Calculated properties

Formula	Space group	Case	experiment	Theory	Remark	Result
AgCu5Sn2	No. 6	uniaxially strained by +0.8% along [001]	-	LDA	-	unit cell dimension a 4.804 angstrom; lattice parameter b 4.275 angstrom; unit-cell edge length c 5.523 angstrom; theoretical density 9.707 g/cc; average nearest-neighbour interatomic distance 2.602 angstrom; shortest Sn–neighbor distance in the first coordination shell 2.676 angstrom
ordered Bi2S1.5Te1.5	No. 12	-	-	r2SCAN+D3(BJ)	-	cell volume per atom 31.4 Å3/atom
Rb	Im-3m	-	-	optB88-vdW	-	electronic DOS in a window of about ±0.2 eV centered on the Fermi energy 0.886 states/eV per atom; ⟨vF⟩ 7.294 10⁵ m/s
H2MnFeO4	Pmc21	-	-	r²SCAN	-	cell volume per atom 8.4 Å3/atom
In2GaP2As	No. 44	-	-	GGA-PBEsol	-	lowest zone-center optical phonon frequency (negative if imaginary) 56.47 1/cm
ZrPtS4	P2/m	-1% biaxial strain in the (100) plane	-	LDA	-	cell volume per atom 18.5 Å3/atom
ZnSiO3	No. 155	-	-	MACE-MPA-0 (machine-learned potential)	-	lowest zone-center optical phonon frequency (negative if imaginary) 72.83 1/cm
ordered CdS0.8Se0.2	No. 160	+1.6% (10-10) biaxial strain, out-of-plane dimension fixed	-	Stillinger-Weber (force field)	-	E(ε) − E(0) 5.796 meV atom⁻¹; average in-plane stress (σxx + σyy)/2 (tensile > 0) 2.217 GPa
HfMoSe4	-	sheet	-	GGA-PBE	-	electronic DOS in a window of about ±0.2 eV centered on the Fermi energy 0.530 states/eV per atom
MnCuAl4	No. 97	-	-	SevenNet-0 (machine-learned potential)	-	elastic stiffness c44 20.23 GPa
ZrGeSi2O8	No. 12	(001) biaxial strain, ε = +2.4%	-	r²SCAN	-	d_max from Ge to its first coordination shell 1.948 angstrom; out-of-plane strain normal to (001) -2.340 %
cubic SrTiO3	-	uniaxially strained by +0.8% along [110]	unstrained SrTiO3 (Pm-3m): volume = 11.91 Å³/atom (diffraction)	GGA-PBEsol	-	cell volume per atom 11.8 Å3/atom
ordered BaSe0.5S0.5	No. 123	+3.6% (001) biaxial strain, out-of-plane dimension fixed	-	GGA-PBEsol	-	average nearest-neighbour interatomic distance 3.231 angstrom; shortest S–neighbor distance in the first coordination shell 3.231 angstrom; d_max from S to its first coordination shell 3.347 angstrom
Mg4TiSnO8	No. 216	-	-	rigid-ion Morse (force field)	-	polycrystalline shear modulus in the Voigt-Reuss-Hill approximation 61.29 GPa; VRH-averaged elastic modulus E 161.9 GPa; elastic stiffness c11 197.7 GPa; elastic stiffness c12 127.4 GPa; elastic stiffness c44 88.90 GPa; Poisson's ratio (Voigt–Reuss–Hill average) 0.321
wurtzite InAs	-	uniaxially strained by +2% along [1-100], zero transverse strain	-	GGA-PBE	-	E(ε) − E(0) 2.919 meV atom⁻¹; stress along the uniaxial loading direction (positive for tension) 1.599 GPa
ordered Sn0.25Ge0.625Si0.125	No. 39	-	-	r²SCAN	doubtful: it includes the strain energy of another functional's geometry	configurational energy (I-4 ordering taken as zero) 7.200 meV atom⁻¹
CaBi3	Pm-3m	-	-	WC	doubtful	electronic DOS in a window of about ±0.2 eV centered on the Fermi energy 0.456 states/eV per atom; ⟨vF⟩ 9.690 10⁵ m/s
Mo2Si5C7	No. 160	under 4 GPa	-	GGA-PBEsol	-	cell volume per atom 10.8 Å3/atom
V2TaMoS8	No. 187	(0001) biaxial strain, ε = +2.25%	-	PBE+D3(BJ)	-	cell volume per atom 18.0 Å3/atom
CaTiCd4Sb4	P2/m	-	-	GGA-PBEsol	-	computed VBM–CBM gap 0.00 eV
WMo3S4Se4	P3m1	-2% biaxial strain in the (0001) plane	-	GFN1-xTB (tight binding)	doubtful: it relaxed to a cell whose proportions differ from the given one's by over 8%	cell volume per atom 17.9 Å3/atom
HfSnS4	No. 115	-	-	PET-OMat-S (machine-learned potential)	-	cell volume per atom 21.9 Å3/atom
Sb2S3	-	sheet, +1.6% uniaxial strain along a shortest lattice vector	-	PBE+D4	-	VBM depth below vacuum 5.76 eV
InBAsSb	No. 160	-	-	PET-MAD-S 1.6 (machine-learned potential)	-	elastic stiffness c44 37.40 GPa; Poisson's ratio (Voigt–Reuss–Hill average) 0.240; Vickers hardness (empirical model) 6.298 GPa; polycrystalline P-wave velocity 4.576 km s⁻¹; speed of sound (shear waves, polycrystal) 2.677 km s⁻¹; Debye temperature (elastic) 310.8 K
ordered MoS0.5Se1.5	-	2D slab, uniaxial Δa/a0 = +4%, with a the shortest lattice vector	-	rev-vdW-DF2	doubtful	electron affinity (EA) 4.03 eV
GaIn2BSb4	No. 6	-	-	PET-OMat-S (machine-learned potential)	-	lowest zone-center optical phonon frequency (negative if imaginary) 17.69 1/cm
ordered In0.5Ga0.5P	No. 156	uniaxially strained by -2% along [1-100]	unstrained In0.5Ga0.5P (alloy, F-43m): band gap = 1.98 eV	GLLB-SC	-	computed VBM–CBM gap 1.21 eV
HfSiO4	P-6m2	-	HfSiO4 (zircon type (hafnon), I41/amd): density = 6.95 g/cm³ (synthetic)	r²SCAN	-	theoretical density 3.282 g/cc; average nearest-neighbour interatomic distance 1.693 angstrom; unit cell dimension a 5.801 angstrom; unit-cell edge length c 9.395 angstrom; average Hf-site bond length (4 nearest neighbors) 1.927 angstrom
fcc Ir	No. 225	under 8 GPa	Ir (Fm-3m) at ambient pressure: volume = 14.15 Å³/atom (diffraction)	GFN1-xTB (tight binding)	-	cell volume per atom 14.7 Å3/atom
w-AlN	-	-	band gap = 6.2 eV (2H, 300 K)	B3LYP	-	computed Eg (direct) 6.145 eV
β-Mg3As2	-	(10-10) biaxial strain, ε = -1%	-	revTPSS	-	harmonic mean of the directional hole effective masses 0.196 m0; E(ε) − E(0) 1.207 meV atom⁻¹; average in-plane stress (σxx + σyy)/2 (tensile > 0) -0.904 GPa
Cu2S	No. 224	-	Cu2S (P43212): volume = 15.02 Å³/atom (diffraction)	PET-MAD-S 1.6 (machine-learned potential)	-	cell volume per atom 19.9 Å3/atom